First-principles data

Task: estimate the r2SCAN result for BaIr₃Ga₂ in P6/mmm.
Answer: formation energy per atom -0.5 eV per atom

Task: estimate the r2SCAN+rVV10 result for ordered Cd₀.₂₅Zn₀.₇₅Te in R3m.
Answer: formation energy per atom -0.5 eV per atom

Q: What does r2SCAN+rVV10 give for 1T-NbSe2 in P-3m1?
A: The formation energy per atom is -1.0 eV per atom.

Q: What does r2SCAN+rVV10 give for Ni2BiS in Fmm2?
A: The formation energy per atom is -0.2 eV per atom.

Q: What does r2SCAN+D4 give for Bi₃AsTe₆ in R3m?
A: The formation energy per atom is -0.2 eV per atom.

Task: estimate the r2SCAN+U result for RbGdW₂O₈ in C2/c.
Answer: formation energy per atom -2.7 eV per atom

Task: estimate the r2SCAN result for half-Heusler VCoSb.
Answer: formation energy per atom -0.2 eV per atom

Q: What does r2SCAN+rVV10 give for Sr2SBr2 in P-3m1?
A: The formation energy per atom is -2.4 eV per atom.

Task: estimate the PBEsol result for W₈Cr in I4/mmm.
Answer: formation energy per atom 0.0 eV per atom

Task: estimate the r2SCAN+rVV10 result for Mg₂CdZnS₄ in Pmn2₁.
Answer: formation energy per atom -1.3 eV per atom

Q: What does r2SCAN give for Zr3TiC2 in R3m?
A: The formation energy per atom is -0.7 eV per atom.

Task: estimate the r2SCAN+rVV10 result for Cu₁₆Cd₇FeSn₈Te₁₆S₁₆ in Fmm2.
Answer: formation energy per atom -0.3 eV per atom

Q: What does r2SCAN+rVV10 give for In₂Ga₃As₃S₃ in Pmm2?
A: The formation energy per atom is -0.6 eV per atom.

Task: estimate the r2SCAN result for MgCrO₄ in Cmcm.
Answer: formation energy per atom -2.3 eV per atom
Experimentally, MgCrO4 (phase not stated) has a formation enthalpy of -318.3 kcal/mol.

Task: estimate the r2SCAN+rVV10 result for ZrVP in Pnma.
Answer: formation energy per atom -1.2 eV per atom

Q: What does r2SCAN give for Hg₂ZnTe₃ in Cc?
A: The formation energy per atom is -0.3 eV per atom.

Q: What does r2SCAN give for Sr₃FeN₃ in P6₃/m?
A: The formation energy per atom is -0.8 eV per atom.

Task: estimate the r2SCAN result for BaAgSeF in P4/nmm.
Answer: formation energy per atom -2.3 eV per atom

Task: estimate the HSE06 result for La2Pd2O5 in P42/m.
Answer: formation energy per atom -2.3 eV per atom

Task: estimate the r2SCAN+U result for GdNi(SO4)(OH)3 in Pnma.
Answer: formation energy per atom -1.9 eV per atom

Task: estimate the r2SCAN result for Y₈As₄S₃ in C2/m.
Answer: formation energy per atom -1.9 eV per atom

Q: What does r2SCAN0 give for Dy2MgTiO6 in P21/c?
A: The formation energy per atom is -3.7 eV per atom.

Task: estimate the r2SCAN result for Sc2CdN in P63/mmc.
Answer: formation energy per atom -1.2 eV per atom

Q: What does r2SCAN give for Zn2Te3O8 in C2/c?
A: The formation energy per atom is -1.3 eV per atom.
Measurements on it find a formation enthalpy of -1722 kJ/mol (powder, 298.15 K, acid-solution calorimetry in 5 N HCl).